First-principles data

PBEsol on HSE06 bands + spin-orbit coupling run on SiGe (space group R-3m), +1.5% biaxial strain in the (0001) plane (remark: doubtful) finished: orientation-averaged electron mobility at room temperature = 936.1 cm²/(V s), μn (∥ strain plane, avg., 300 K) = 1099 cm²/(V s), μe,⊥(300 K) along the strain-plane normal = 610.4 cm²/(V s), orientation-averaged mobility of holes at room temperature = 1626 cm²/(V s), average hole drift mobility in the plane of strain at room temperature = 1145 cm²/(V s), component of the hole mobility tensor normal to the strained plane at room temperature = 2589 cm²/(V s)
PBEsol on HSE06 bands + spin-orbit coupling run on zinc-blende InN, -1.2% axial strain in the [111] direction finished: orientation-averaged electron mobility at room temperature = 11200 cm²/(V s), electron mobility along the stress direction at room temperature = 11500 cm²/(V s), mean electron mobility transverse to the applied stress at room temperature = 11050 cm²/(V s); vs measured: unstrained InN (zincblende, F-43m): electron mobility 220 cm²/(V s) (300 K)
PBEsol on HSE06 bands + spin-orbit coupling run on RhNbSi (space group F-43m) finished: orientation-averaged electron mobility at room temperature = 1084 cm²/(V s), orientation-averaged mobility of holes at room temperature = 358.1 cm²/(V s)
PBEsol on HSE06 bands + spin-orbit coupling run on GaAlN2 (space group P-4m2) finished: orientation-averaged electron mobility at room temperature = 1107 cm²/(V s), electron mobility in the ab plane at room temperature = 1107 cm²/(V s), c-axis electron mobility μn (300 K) = 1107 cm²/(V s), μn (∥ strain plane, avg., 300 K) = 1107 cm²/(V s), μe,⊥(300 K) along the strain-plane normal = 1107 cm²/(V s); vs measured: Al0.5Ga0.5N (alloy, P63mc): electron mobility 74 cm²/(V s) (film, 4.4e+18 carriers per cm³, n-type, Si-In co-doped), electron mobility 33.6 cm²/(V s) (film, doped, 1.4e+18 carriers per cm³, 295 K, Hall mobility, van der Pauw Hall effect)
PBEsol on HSE06 bands + spin-orbit coupling run on ordered ZnS0.5Te0.5 (space group R3m), (10-10) in-plane biaxial strain of +3% (remark: doubtful) finished: orientation-averaged electron mobility at room temperature = 387.8 cm²/(V s), μn (∥ strain plane, avg., 300 K) = 406.7 cm²/(V s), μe,⊥(300 K) along the strain-plane normal = 350.1 cm²/(V s), orientation-averaged mobility of holes at room temperature = 112.3 cm²/(V s), average hole drift mobility in the plane of strain at room temperature = 71.78 cm²/(V s), component of the hole mobility tensor normal to the strained plane at room temperature = 193.4 cm²/(V s)
PBEsol on HSE06 bands + spin-orbit coupling run on ordered In0.5Ga0.5N (space group P3m1) finished: orientation-averaged electron mobility at room temperature = 1913 cm²/(V s), electron mobility in the ab plane at room temperature = 1801 cm²/(V s), c-axis electron mobility μn (300 K) = 2136 cm²/(V s), electron mobility along the stress direction at room temperature = 2136 cm²/(V s), mean electron mobility transverse to the applied stress at room temperature = 1801 cm²/(V s), orientation-averaged mobility of holes at room temperature = 49.96 cm²/(V s)
PBEsol on HSE06 bands + spin-orbit coupling run on Ca2SrTe3 (space group P-3m1) finished: orientation-averaged electron mobility at room temperature = 75.80 cm²/(V s), electron mobility in the ab plane at room temperature = 75.62 cm²/(V s), c-axis electron mobility μn (300 K) = 76.15 cm²/(V s), orientation-averaged mobility of holes at room temperature = 59.12 cm²/(V s), μh (⊥ c, 300 K) = 56.69 cm²/(V s), c-axis hole mobility at room temperature = 64.00 cm²/(V s)
PBEsol on HSE06 bands + spin-orbit coupling run on tetragonal PtS, (100) in-plane biaxial strain of -3% finished: orientation-averaged electron mobility at room temperature = 364.8 cm²/(V s), μn (∥ strain plane, avg., 300 K) = 392.5 cm²/(V s), μe,⊥(300 K) along the strain-plane normal = 309.4 cm²/(V s)
PBEsol on HSE06 bands + spin-orbit coupling run on ordered Ga0.25Al0.75N (space group P3m1), +0.75% axial strain in the [0001] direction finished: orientation-averaged electron mobility at room temperature = 942.0 cm²/(V s), electron mobility along the stress direction at room temperature = 772.8 cm²/(V s), mean electron mobility transverse to the applied stress at room temperature = 1027 cm²/(V s), orientation-averaged mobility of holes at room temperature = 26.07 cm²/(V s), μp (∥ stress, 300 K) = 0.303 cm²/(V s), μp (⊥ stress, avg., 300 K) = 38.96 cm²/(V s); vs measured: Ga0.25Al0.75N (alloy, P63mc): electron mobility 26 cm²/(V s) (film, doped, 5.6e+18 carriers per cm³, 295 K, Hall mobility, Hall effect)
PBEsol on HSE06 bands + spin-orbit coupling run on AlSb, (111) in-plane biaxial strain of -2% finished: orientation-averaged electron mobility at room temperature = 257.2 cm²/(V s), μn (∥ strain plane, avg., 300 K) = 189.8 cm²/(V s), μe,⊥(300 K) along the strain-plane normal = 392.0 cm²/(V s), orientation-averaged mobility of holes at room temperature = 1178 cm²/(V s), average hole drift mobility in the plane of strain at room temperature = 1584 cm²/(V s), component of the hole mobility tensor normal to the strained plane at room temperature = 364.9 cm²/(V s); vs measured: unstrained AlSb (F-43m): electron mobility 200 cm²/(V s) (295 K, Hall mobility); unstrained AlSb (cubic, F-43m): hole mobility 400 cm²/(V s)
PBEsol on HSE06 bands + spin-orbit coupling run on α-NaFeO2-type HfSrN2 (remark: doubtful) finished: orientation-averaged electron mobility at room temperature = 306.1 cm²/(V s), electron mobility in the ab plane at room temperature = 308.9 cm²/(V s), c-axis electron mobility μn (300 K) = 300.5 cm²/(V s), orientation-averaged mobility of holes at room temperature = 149.1 cm²/(V s), μh (⊥ c, 300 K) = 184.6 cm²/(V s), c-axis hole mobility at room temperature = 78.09 cm²/(V s)
PBEsol on HSE06 bands + spin-orbit coupling run on zinc-blende ZnSe (space group F-43m) finished: orientation-averaged electron mobility at room temperature = 737.4 cm²/(V s), orientation-averaged mobility of holes at room temperature = 68.75 cm²/(V s); vs measured: electron mobility 0.054 m²/(V s) (300 K, Hall mobility, highest value), hole mobility 28 cm²/(V s) (zincblende, 300 K, intrinsic)
PBEsol on HSE06 bands + spin-orbit coupling run on Al2GaP3 (space group I-4m2), +2.4% axial strain in the [001] direction finished: orientation-averaged electron mobility at room temperature = 471.9 cm²/(V s), electron mobility along the stress direction at room temperature = 602.1 cm²/(V s), mean electron mobility transverse to the applied stress at room temperature = 406.8 cm²/(V s), orientation-averaged mobility of holes at room temperature = 207.6 cm²/(V s), μp (∥ stress, 300 K) = 187.1 cm²/(V s), μp (⊥ stress, avg., 300 K) = 217.8 cm²/(V s)
PBEsol on HSE06 bands + spin-orbit coupling run on Al3BN3P (space group P3m1) finished: orientation-averaged electron mobility at room temperature = 73.98 cm²/(V s), electron mobility in the ab plane at room temperature = 90.09 cm²/(V s), c-axis electron mobility μn (300 K) = 41.76 cm²/(V s), orientation-averaged mobility of holes at room temperature = 104.7 cm²/(V s), μh (⊥ c, 300 K) = 157.0 cm²/(V s), c-axis hole mobility at room temperature = 0.002 cm²/(V s)
PBEsol on HSE06 bands + spin-orbit coupling run on wurtzite InP (space group P63mc), (11-20) in-plane biaxial strain of -2.4% finished: orientation-averaged electron mobility at room temperature = 3146 cm²/(V s), μn (∥ strain plane, avg., 300 K) = 3127 cm²/(V s), μe,⊥(300 K) along the strain-plane normal = 3185 cm²/(V s), orientation-averaged mobility of holes at room temperature = 252.2 cm²/(V s), average hole drift mobility in the plane of strain at room temperature = 311.2 cm²/(V s), component of the hole mobility tensor normal to the strained plane at room temperature = 134.1 cm²/(V s); vs measured: unstrained InP (F-43m): electron mobility 4600 cm²/(V s) (295 K), hole mobility 150 cm²/(V s) (low-field)
PBEsol on HSE06 bands + spin-orbit coupling run on Zn3S2Se (space group R3m), (0001) in-plane biaxial strain of +3% finished: orientation-averaged electron mobility at room temperature = 426.7 cm²/(V s), μn (∥ strain plane, avg., 300 K) = 427.4 cm²/(V s), μe,⊥(300 K) along the strain-plane normal = 425.3 cm²/(V s), orientation-averaged mobility of holes at room temperature = 37.72 cm²/(V s), average hole drift mobility in the plane of strain at room temperature = 52.61 cm²/(V s), component of the hole mobility tensor normal to the strained plane at room temperature = 7.950 cm²/(V s)
PBEsol on HSE06 bands + spin-orbit coupling run on ZnGaInO4 (space group R3m), under 8 GPa pressure finished: orientation-averaged electron mobility at room temperature = 319.4 cm²/(V s), electron mobility in the ab plane at room temperature = 339.4 cm²/(V s), c-axis electron mobility μn (300 K) = 279.2 cm²/(V s); vs measured: ZnGaInO4 (amorphous): electron mobility 20.8 cm²/(V s) (7.7e+19 carriers per cm³, 298 K, Hall mobility, n-type, nominal target composition, film Zn content differs, van der Pauw), electron mobility 10 cm²/(V s) (298 K, film deposited at room temperature), electron mobility 19 cm²/(V s) (Hall mobility, high-quality film, annealed at 400 C)
PBEsol on HSE06 bands + spin-orbit coupling run on CsPd2H (space group Fd-3m) (remark: doubtful) finished: orientation-averaged electron mobility at room temperature = 23.96 cm²/(V s)
PBEsol on HSE06 bands + spin-orbit coupling run on ordered In0.25Al0.75N (space group Amm2), -0.8% axial strain in the [100] direction finished: orientation-averaged electron mobility at room temperature = 1028 cm²/(V s), electron mobility along the stress direction at room temperature = 932.3 cm²/(V s), mean electron mobility transverse to the applied stress at room temperature = 1076 cm²/(V s), orientation-averaged mobility of holes at room temperature = 77.19 cm²/(V s), μp (∥ stress, 300 K) = 174.2 cm²/(V s), μp (⊥ stress, avg., 300 K) = 28.66 cm²/(V s)
PBEsol on HSE06 bands + spin-orbit coupling run on ZrPdSn (space group F-43m), -1% biaxial strain in the (111) plane finished: orientation-averaged electron mobility at room temperature = 252.4 cm²/(V s), μn (∥ strain plane, avg., 300 K) = 248.4 cm²/(V s), μe,⊥(300 K) along the strain-plane normal = 260.4 cm²/(V s), orientation-averaged mobility of holes at room temperature = 158.0 cm²/(V s), average hole drift mobility in the plane of strain at room temperature = 195.2 cm²/(V s), component of the hole mobility tensor normal to the strained plane at room temperature = 83.56 cm²/(V s)
PBEsol on HSE06 bands + spin-orbit coupling run on AlBN2 (space group P-4m2), under 6 GPa pressure finished: orientation-averaged electron mobility at room temperature = 468.7 cm²/(V s), electron mobility in the ab plane at room temperature = 467.6 cm²/(V s), c-axis electron mobility μn (300 K) = 471.1 cm²/(V s)
PBEsol on HSE06 bands + spin-orbit coupling run on 4H-GeC (space group P63mc) finished: orientation-averaged electron mobility at room temperature = 461.7 cm²/(V s), electron mobility in the ab plane at room temperature = 511.0 cm²/(V s), c-axis electron mobility μn (300 K) = 363.2 cm²/(V s), orientation-averaged mobility of holes at room temperature = 270.0 cm²/(V s), μh (⊥ c, 300 K) = 286.6 cm²/(V s), c-axis hole mobility at room temperature = 236.8 cm²/(V s)
PBEsol on HSE06 bands + spin-orbit coupling run on GaYN2 (space group P-4m2), +1% axial strain in the [100] direction finished: orientation-averaged electron mobility at room temperature = 663.9 cm²/(V s), electron mobility along the stress direction at room temperature = 695.7 cm²/(V s), mean electron mobility transverse to the applied stress at room temperature = 648.0 cm²/(V s), orientation-averaged mobility of holes at room temperature = 41.63 cm²/(V s), μp (∥ stress, 300 K) = 32.01 cm²/(V s), μp (⊥ stress, avg., 300 K) = 46.44 cm²/(V s)
PBEsol on HSE06 bands + spin-orbit coupling run on ordered YSc0.5Ga0.5N2 (space group R3m) finished: orientation-averaged electron mobility at room temperature = 300.1 cm²/(V s), electron mobility in the ab plane at room temperature = 305.6 cm²/(V s), c-axis electron mobility μn (300 K) = 289.0 cm²/(V s), orientation-averaged mobility of holes at room temperature = 139.5 cm²/(V s), μh (⊥ c, 300 K) = 71.58 cm²/(V s), c-axis hole mobility at room temperature = 275.3 cm²/(V s)